DFT results

With DFT-HSE06, we obtain for bromine at the ruthenium position in FeSi-type RuSi (1-in-16 replacement) a theoretical widest gap near the Fermi level of 0.352 eV and a theoretical gap between filled and empty levels of 0.000 eV. When undoped RuSi (P213) is measured, the band gap is 0.31 eV (activated resistivity).
With DFT-HSE06, we obtain for Na substituting for Ca in SrCaSi4 (P-3m1) (1 in 4) a density of states within about 0.4 eV of the Fermi level of 0.133 states/eV per atom.
Calculations on the Hf4MoPd(110) surface (P4/mmm) (thickness t = 11.7 Å) with HSEsol yield a theoretical band gap of 0.00 eV.
Calculations on silicon at the tin position in Cu2ZnSnSe4 (I-42m) (1-in-4 replacement) with DFT-HSE06 yield a theoretical widest gap near the Fermi level of 0.823 eV and a theoretical gap between filled and empty levels of 0.823 eV. In the lab, undoped Cu2ZnSnSe4 (I-4) shows a band gap of 0.98 eV (powder, diffuse reflectance).